Computed values

Q: What does HSE06+D3 give for Al4TeSeS2Br4 (P1)?
A: The mass per unit volume is 3.192 g/cc, the average distance from each atom to its closest neighbor is 2.303 angstrom, the lattice constant a is 7.689 angstrom, the lattice constant b is 7.602 angstrom, the unit-cell edge length c is 8.057 angstrom and the mean bond length at the Se site for 3-fold coordination is 2.447 angstrom.

Q: What does PET-OMAD-S (machine-learned potential) give for Pb4MgTeSe4 (I4/m)?
A: The incompressibility is 45 GPa.

Task: estimate the HSE06+D3(BJ) result for MgZn2Cl6 (C2/m).
Answer: maximum zone-centre vibrational frequency of the computational cell 341.4 cm⁻¹

Task: estimate the vdW-DF-cx result for Hf2SnVSe8 (P3m1) (remark: doubtful: it includes the strain energy of another functional's geometry).
Answer: ΔH_f -0.89 eV atom⁻¹

Q: What does DFT-PBEsol give for Cd4SSeTe2 (P3m1)?
A: The Hill shear modulus is 14.00 GPa, the isotropic Young's modulus in the Voigt–Reuss–Hill (VRH) scheme is 38.18 GPa, the elastic modulus C11 is 65.90 GPa, the elastic modulus C12 is 39.02 GPa, the elastic modulus C13 is 33.64 GPa and the elastic modulus C33 is 76.15 GPa.

Q: What does DFT-PBEsol give for Ag3Cd (Pm-3m)?
A: The ΔH_f is -0.06 eV atom⁻¹.

Task: estimate the HSE06+BSE result for CaSn2O5 (C2/c).
Answer: index of refraction at 589 nm (excitons included) 2.013

Q: What does DFT-r2SCAN give for GaAl3SbAs3 (R3m) (-3.6% strain applied along the [1-100] axis)?
A: The E_strained − E_unstrained is 11.11 meV/atom and the uniaxial stress σ (positive in tension) is -4.008 GPa.

Task: estimate the DFT-r2SCAN result for ScAl2 (P6/mmm).
Answer: DOS near E_F (about ±0.2 eV) 0.366 states/eV per atom and average electron speed at the Fermi level 5.843 10⁵ m/s

Q: What does PBEsol+U+D3(BJ)-ATM give for Li2CdBr4 (P-42m)?
A: The incompressibility is 18 GPa.

Task: estimate the DFT-HSE06 result for ordered Sn0.125Ge0.625Si0.25 (I-4).
Answer: calculated E_gap 0.77 eV

Q: What does AM05 give for Cs2NaAlCl6 (Fm-3m)?
A: The calculated minimum direct band gap is 4.027 eV.

Experimentally, unstrained Fe3Si (Fm-3m) has an ordered moment of 1.2 μB (for Fe).
Q: What does DFT-PBEsol give for D03 triiron silicide (uniaxial [001] strain of -2.4%, laterally clamped)?
A: The DOS near E_F (about ±0.2 eV) is 0.973 states/eV per atom, the average electron speed at the Fermi level is 1.821 10⁵ m/s, the spin polarization ratio near the Fermi energy is 28.40 %, the highest spin moment of any atom is 2.435 μ_B and the uniaxial stress σ (positive in tension) is -7.956 GPa.

Task: estimate the DFT-PBEsol result for MnPtCu2 (I4/mmm) (+1.5% strain applied along the [110] axis) (remark: without LO-TO splitting).
Answer: highest optical phonon frequency at Γ 245 cm⁻¹

Q: What does DFT-HSE06 give for CsGaSbH (P3m1)?
A: The lattice constant a is 4.440 angstrom, the unit-cell edge length c is 6.711 angstrom, the mass per unit volume is 4.717 g/cc, the average distance from each atom to its closest neighbor is 2.203 angstrom and the mean bond length at the Sb site for 3-fold coordination is 2.706 angstrom.

Q: What does mBEEF give for FePtNi (I4mm)?
A: The DOS near E_F (about ±0.2 eV) is 0.621 states/eV per atom, the average electron speed at the Fermi level is 5.080 10⁵ m/s, the spin polarization ratio near the Fermi energy is -47.76 % and the highest spin moment of any atom is 3.117 μ_B.

Task: estimate the DFT-r2SCAN result for Rh2FeAl (P4/mmm).
Answer: ΔH_f -0.70 eV atom⁻¹

Q: What does MN12-SX give for KLiBe2Sb2 (P-3m1) (keeping the KLiBe2As2 lattice)?
A: The calculated E_gap is 0.00 eV.

When WAlO4 (C2/m) is measured, a = 9.069, b = 5.705, c = 4.541 Å (X-ray diffraction, on the paper's own axes) and the density is 7.69 g/cm³ (single crystal).
Q: What does DFT-HSE06 give for WAlO4 (C2/m)?
A: The lattice constant a is 9.096 angstrom, the lattice constant b is 5.707 angstrom, the unit-cell edge length c is 4.553 angstrom, the mass per unit volume is 7.730 g/cc, the average distance from each atom to its closest neighbor is 1.897 angstrom and the conventional unit cell angle β is 92.38 degrees.

Q: What does DFT-PBEsol give for KAuTe2 (P4/mbm)?
A: The elastic modulus C33 is 78.36 GPa, the elastic modulus C44 is 6.99 GPa, the Voigt-Reuss-Hill Poisson ratio ν_VRH is 0.295, the isotropic aggregate V_P is 2.257 km/s, the shear sound speed (polycrystalline) is 1.218 km/s and the elastic Debye temperature θ_D is 126.7 K.

Task: estimate the DFT-HSE06 result for LuCuGa (P63/mmc) (remark: without LO-TO splitting).
Answer: highest optical phonon frequency at Γ 213 cm⁻¹

Q: What does PET-OMAD-S+D3(BJ) (machine-learned potential) give for ordered CdS0.6Te0.4 (I-4m2) (uniaxial [001] strain of -2.25%, laterally clamped) (remark: without LO-TO splitting)?
A: The highest optical phonon frequency at Γ is 299 cm⁻¹.

In the lab, Pb0.8Sn0.2Te (alloy, Fm-3m) shows a band gap of 0.21 eV (300 K, p-type, electrolyte contact, near-surface region, capacitance-voltage extrapolation).
Q: What does DD-RSH-CAM give for Pb4SnTe5 (R-3m)?
A: The calculated minimum direct band gap is 0.749 eV.

Q: What does DFT-r2SCAN give for BaSrLu2Se6 (Cm) (keeping the BaSrSc2Se6 lattice) (remark: without LO-TO splitting)?
A: The highest optical phonon frequency at Γ is 227 cm⁻¹.

Q: What does SCAN give for Ba2AuAs (R3m) (remark: doubtful: it includes the strain energy of another functional's geometry)?
A: The energy difference ΔE with respect to the Fm-3m phase is 66.90 meV/atom.

Q: What does DFT-PBEsol give for KGaGeSe4 (I-4)?
A: The ΔH_f is -0.62 eV atom⁻¹.

Task: estimate the PBEsol+D3 result for CdGaSbSe (R3m) (-2% biaxial strain in the (0001) plane) (remark: doubtful: the gap is so narrow that the bands may be crossed or inverted).
Answer: calculated E_gap 0.06 eV

Q: What does DFT-PBEsol give for Ga5P2As2Sb (R3m)?
A: The lowest optical phonon frequency at Γ (imaginary shown as negative) is 37.99 cm⁻¹.

Q: What does PET-MAD-S 1.6 (machine-learned potential) give for Pd5Cu (P-62m)?
A: The ΔH_f is -0.02 eV atom⁻¹.

Q: What does DFT-r2SCAN give for TlInCl4Br2 (P1) (remark: doubtful)?
A: The hole eff. mass (directional harmonic avg.) is 2.702 m₀.

Task: estimate the MACE-MPA-0 (machine-learned potential) result for InGa2AlSb4 (Amm2) (-2% (100) biaxial strain).
Answer: lowest optical phonon frequency at Γ (imaginary shown as negative) 39.68 cm⁻¹

Task: estimate the DFT (LDA) result for Mg4O3F2 (C2/m) (remark: doubtful: it includes the strain energy of another functional's geometry).
Answer: ΔH_f -3.28 eV atom⁻¹